DFT results

crystal	symmetry	case	theory	remark	result	expt.
CaCuOTe	P4/nmm	-	PBEsol+D3(BJ)	doubtful	average DOS within approximately ±0.2 eV of the Fermi level 0.711 states/eV per atom	-
NiAs-type ScTe	P63/mmc	-1.6% uniaxial strain along [11-20]	DFT (LDA)	-	average DOS within approximately ±0.2 eV of the Fermi level 0.870 states/eV per atom; mean carrier speed at the Fermi energy 2.850 10⁵ m/s	-
Pd₅TlSb (palladium thallium antimonide)	P4/mmm	-	DFT-PBEsol	-	average DOS within approximately ±0.2 eV of the Fermi level 0.187 states/eV per atom	-
intermetallic Mn₂Fe₅Pt	Imm2	-	DFT-PBEsol	not the ground state	average DOS within approximately ±0.2 eV of the Fermi level 1.199 states/eV per atom; spin polarization near the Fermi level 3.90 %; largest atomic spin magnetic moment 1.521 μ_B	-
intermetallic NbWPtCu	Pmm2	P = 8 GPa	r2SCAN+D3(BJ)-ATM	-	average DOS within approximately ±0.2 eV of the Fermi level 0.624 states/eV per atom; mean carrier speed at the Fermi energy 4.229 10⁵ m/s	-
Rh₂AuGe (rhodium gold germanide)	Fm-3m	same cell size and shape as Rh₂CuGe	DFT (LDA)	-	average DOS within approximately ±0.2 eV of the Fermi level 0.501 states/eV per atom; mean carrier speed at the Fermi energy 4.205 10⁵ m/s	-
Sr₂ErPt₄Si₃ (strontium erbium platinum silicide)	P-4m2	-	DFT-PBEsol	doubtful	average DOS within approximately ±0.2 eV of the Fermi level 1.248 states/eV per atom; spin polarization near the Fermi level -65.01 %	-
Ag3Sn5	Cm	-	DFT-HSE06	-	average DOS within approximately ±0.2 eV of the Fermi level 0.346 states/eV per atom	-
Sc₂ZrNiCu₂Al₃	Amm2	+2.25% biaxial (100) strain at constant perpendicular cell length	DFT-r2SCAN	-	average DOS within approximately ±0.2 eV of the Fermi level 0.503 states/eV per atom; strain energy 11.97 meV per atom; average in-plane normal stress (+ tensile, − compressive) 5.055 GPa	-
L21 MnPd₂In	-	+3% biaxial (001) strain at constant perpendicular cell length	HISS	-	average DOS within approximately ±0.2 eV of the Fermi level 0.315 states/eV per atom; spin polarization near the Fermi level -12.92 %; largest atomic spin magnetic moment 4.620 μ_B	unstrained MnPd2In (Fm-3m): ordered moment = 4.3 μB (for Mn, by neutron diffraction)
Ta₄InC₂As	P-6m2	-	DFT-HSE06	-	average DOS within approximately ±0.2 eV of the Fermi level 0.321 states/eV per atom; Hill shear modulus 118.1 GPa; polycrystalline Young's modulus (Hill) 297.8 GPa; single-crystal elastic constant C11 339.7 GPa; single-crystal elastic constant C12 91.43 GPa; single-crystal elastic constant C13 171.9 GPa	-
Ti₂MnRh₂CuGa₂	P-4m2	-	mBEEF	-	average DOS within approximately ±0.2 eV of the Fermi level 0.309 states/eV per atom	-
Pd3Sn	Fm-3m	on the lattice of Ni3Sn	DFT-HSE06	-	average DOS within approximately ±0.2 eV of the Fermi level 0.250 states/eV per atom; mean carrier speed at the Fermi energy 13.14 10⁵ m/s	-
Pd4In3	I4/mmm	on the lattice of Ag4In3	DFT (LDA)	doubtful	average DOS within approximately ±0.2 eV of the Fermi level 0.418 states/eV per atom	-
BaCuSO	Pmmm	uniaxial strain ε = +0.75% along [001]	DFT (LDA)	-	average DOS within approximately ±0.2 eV of the Fermi level 0.433 states/eV per atom; mean carrier speed at the Fermi energy 4.208 10⁵ m/s	-
Sc3PtAu2	P4/mmm	-	DFT-PBEsol	-	average DOS within approximately ±0.2 eV of the Fermi level 0.725 states/eV per atom	-
intermetallic ZnY₂Pd₃	P4/mmm	+1% isotropic strain within the (001) plane	WC	doubtful: the k-mesh, or the interpolation on it, may be too coarse	average DOS within approximately ±0.2 eV of the Fermi level 0.504 states/eV per atom	-
Ge₄SiC	P3m1	P = 15 GPa	DFT-PBEsol	-	average DOS within approximately ±0.2 eV of the Fermi level 0.239 states/eV per atom	-
TaW₂B₄ (tantalum tungsten boride)	Immm	shear strain of +3.38% between the [100] and [010] directions	DFT-PBEsol	-	average DOS within approximately ±0.2 eV of the Fermi level 0.309 states/eV per atom; strain energy 9.290 meV per atom; σ_shear 9.024 GPa	-
In₃BAs₄	Imm2	-	TASK	-	average DOS within approximately ±0.2 eV of the Fermi level 0.065 states/eV per atom	-
intermetallic IrAl₂	Fm-3m	uniaxial strain ε = -1% along [111]	r2SCAN-L	-	average DOS within approximately ±0.2 eV of the Fermi level 0.422 states/eV per atom; mean carrier speed at the Fermi energy 8.441 10⁵ m/s; strain energy 0.743 meV per atom; longitudinal stress in uniaxial tension (+) or compression (−) -1.449 GPa	-
C15 YCo₂	-	-	DFT-HSE06	-	average DOS within approximately ±0.2 eV of the Fermi level 0.374 states/eV per atom; spin polarization near the Fermi level -46.05 %; largest atomic spin magnetic moment 1.476 μ_B	-
alpha-NbPd₃	-	-	SOGGA	-	average DOS within approximately ±0.2 eV of the Fermi level 0.453 states/eV per atom; mean carrier speed at the Fermi energy 4.634 10⁵ m/s	-
Hf5Fe4Cu	P4/mmm	-	DFT-r2SCAN	-	average DOS within approximately ±0.2 eV of the Fermi level 0.334 states/eV per atom	-